Calculated properties

DFT-r2SCAN gives AsCoMn (space group No. 129) a theoretical band-gap energy of 0.0 eV. AM05 predicts that O6TiWZn (space group No. 8) has a theoretical band-gap energy of 2.6 eV. HSE06@PBE gives ordered Sn0.25Ge0.25Si0.5O2 (space group No. 1) (ε_[001] = +1.6%, uniaxial) a theoretical band-gap energy of 4.7 eV. GW (G0W0 from PBE) predicts that sodium germanate (space group No. 36) has a theoretical band-gap energy of 5.7 eV. DFT-PBEsol predicts that O6SnSr2Ti (space group No. 38) has a theoretical band-gap energy of 2.3 eV. PBEsol0 predicts that chalcopyrite CuAlS2 (space group I-42d) has a theoretical band-gap energy of 3.7 eV. Experimentally, CuAlS2 (I-42d) has a band gap of 3.5 eV (chalcopyrite, 298 K). DFT-PBEsol predicts that Hf2S2Se4Zr (space group No. 8) (at 8 gigapascals) has a theoretical band-gap energy of 0.0 eV. GW (G0W0 from PBE) predicts that 2H-copper aluminum oxide (space group No. 194) (-4.5% [0001] uniaxial strain, lateral dimensions fixed) has a theoretical band-gap energy of 3.3 eV. DFT (LDA) predicts that zinc-blende copper(I) chloride (space group No. 216) (ε_[001] = +2%, uniaxial) has a theoretical band-gap energy of 0.5 eV. Measurements on unstrained CuCl (F-43m) find a band gap of 3.35 eV (298 K, direct). LDA (VWN) gives zinc-blende vanadium nitride a theoretical band-gap energy of 0.0 eV. When VN (NaCl type, Fm-3m) is measured, the band gap is 0 eV (a metal, no gap). revPBE gives cubic SrHfO3 (space group Pm-3m) a theoretical band-gap energy of 3.9 eV. When it is measured, the band gap is 6.1 eV (cubic perovskite). DFT-HSE06 gives lanthanum tantalate (space group No. 13) a theoretical band-gap energy of 5.5 eV. HSEsol gives vacancy-ordered double perovskite cesium hexabromopalladate(IV) a theoretical band-gap energy of 1.5 eV. Experimentally, it has a band gap of 1.6 eV (vacancy-ordered perovskite, direct). SCAN predicts that Pb4S3SnTe2 (space group No. 107) (+3% (001) biaxial strain, out-of-plane dimension fixed) has a theoretical band-gap energy of 0.3 eV. DFT-HSE06 gives AlN3Ti2 (space group No. 186) (keeping the In2AlN3 lattice) a theoretical band-gap energy of 0.0 eV. HSE06@PBE gives MgZn2O3 (space group Imm2) a theoretical band-gap energy of 3.1 eV. Measurements on MgZn2O3 (alloy, P63mc) find a band gap of 3.99 eV (film, optical transmission).